Calculated properties

Calculations on α-quartz-type gallium(III) arsenate [P3_121] with r²SCAN+D3 yield an isotropic shear modulus of 22.8 GPa, an isotropic Young's modulus of 57.4 GPa, an isotropic Poisson's ratio of 0.257, an elastic constant C11 of 56.5 GPa, an elastic constant C12 of 24.2 GPa and an elastic constant C13 of 25.3 GPa. In the lab, it shows a C11 of 59.32 GPa (single crystal, Brillouin spectroscopy) and a C12 of 21.1 GPa (single crystal, Brillouin spectroscopy).
With HSE06+D3, we obtain for Ba2TbNbO6 [I4/m] a volume of 14.7 Å³ per atom. Experiment gives it a volume of 15.19 Å³/atom (diffraction).
With optB88-vdW, we obtain for hexagonal In3 Lu5 [P6_3/mcm] a volume of 26.7 Å³ per atom.
Calculations on perovskite samarium orthochromite with optB88-vdW (remark: 4f moments left out) yield a spin moment of Cr of 2.25 μB.
With r2SCAN meta-GGA, we obtain for C15 ScNi2 a lattice constant a of 6.848 Å. As measured, it has a = 6.926 Å (C15 Cu2Mg type).
With LAK, we obtain for CdI2-type GeI2 [P-3m1] a lattice constant a of 4.370 Å and a lattice constant c of 7.063 Å. In the lab, GeI2 (P-3m1) shows a = 4.249 Å (CdI2 type).
With DFT (PBE), we obtain for NiAs-type PtSn a lattice constant a of 4.184 Å and a lattice constant c of 5.511 Å. When it is measured, a = 4.104, c = 5.436 Å (NiAs type, 298 K).
With mBJ, we obtain for α-K2Hg3Sn2S8 (lattice parameters and atomic positions from r2SCAN+rVV10) a computed band gap of 2.15 eV. In the lab, K2Hg3Sn2S8 (Aea2) shows a band gap of 2.39 eV (α, orthorhombic).